Calculated properties

Formula  Symmetry  System  measured  Functional  Volume [Å³ per atom]
Cs3FCl2  P-3m1  -  -  DFT (r2SCAN)  37
In4NP2As  P-4m2  -  -  DFT (PBEsol)  23
NaBiHf2O6  Imm2  -  -  HISS+SOC  13
Pt4Au  C2/m  -  -  DFT (r2SCAN)  16
YSc2AlN4  R-3m  -  -  DFT (r2SCAN)  11
Ta2P3  P-6m2  -  -  rev-vdW-DF2  17
Mg4RhNi  P4/mmm  -  -  r2SCAN+SOC  17
SrAl2Te4  P4/nbm  -1% biaxial strain in the (110) plane  -  DFT (PBEsol)  31
Ni6SnSb  P-6m2  -  -  DFT (PBEsol)  12
TaNbPd  P4/nmm  -  -  SG4  17
GaAlPSb  Pmc21  -  -  hybrid DFT (HSE06)  24
2H-gallium(II) sulfide  -  +2% uniaxial strain along [11-20]  unstrained GaS (P63/mmc): volume = 21.57 Å³/atom (diffraction)  rVV10  22
NbSiC2  R3m  -  -  PET-MAD-S 1.6 (machine-learned potential)  12
Ti6Al2N  Fm-3m  -  -  MACE-MPA-0 (machine-learned potential)  15
HfTiMnIr  P4mm  -  -  hybrid DFT (HSE06)  15
delafossite silver aluminate  R-3m  -  AgAlO2 (P63/mmc): volume = 11.09 Å³/atom (diffraction)  DFT (r2SCAN)  11
In4AsP3  Pm-3m  -1% uniaxial strain along [110]  -  hybrid DFT (HSE06)  21
GaAl3As4  P-43m  +1.5% biaxial strain in the (001) plane  -  DFT (r2SCAN)  23
SnGeSTe  Pm  -1% biaxial strain in the (100) plane  -  rev-vdW-DF2  29
ZrRh3B  Pm-3m  -  -  DFT (r2SCAN)  14
Cd2Zn2STe2Se  Pm  -  -  PET-OMAD-S (machine-learned potential)  27
Ru2Si  Fm-3m  at 8 GPa  -  optB88-vdW  14
Cd4SSe3  Pmmm  -  -  hybrid DFT (HSE06)  22
Li2MgGa  Fm-3m  -  -  vdW-DF-cx  17
Ag2PbGeCl6  R3  -  -  DFT (r2SCAN)  28
Pb4SSeTe2  Pmm2  -  -  hybrid DFT (HSE06)  31
ZrNi6Al  P4/mmm  -3% biaxial strain in the (110) plane  -  hybrid DFT (HSE06)  11
Nb2Se5  C2/c  -  -  HSE12s  25
RbOsF6  R-3m  -  -  hybrid DFT (HSE06)  18
CoPt3Si8  Pm-3m  -  -  DFT (r2SCAN)  15
CaMgPtGe2  I-4m2  -  -  DFT (r2SCAN)  19
Ru2CuAl3  Cmmm  at 2.5 GPa  -  hybrid DFT (HSE06)  13